LiBa5Nb4O15 (R-3m): theory against experiment

Lattice constant a. Calculations give 5.804 Å with r2SCAN. Measurements give 5.801 Å (298 K, diffraction).

Volume. Calculations give 13.91 Å³/atom with r2SCAN. Experiment gives 13.86 Å³/atom (298 K, diffraction).

Lattice constant c. Calculations give 35.75 Å with r2SCAN. Experiment gives 35.675 Å (298 K, diffraction).